DFT results

crystal & space group & functional & incompressibility [GPa] & observed \\
\hline
KPd2O3 & R-3m, #166 & r2SCAN & 70 & - \\
ThSiO4 & I41/amd & r2SCAN+rVV10 & 183 & - \\
rock-salt zinc oxide & - & r2SCAN & 193 & bulk modulus 191 GPa (powder, 300 K, X-ray P-V-T Birch-Murnaghan fit) \\
Ni2MnTe3 & P21/m, #11 & r2SCAN+rVV10 & 31 & - \\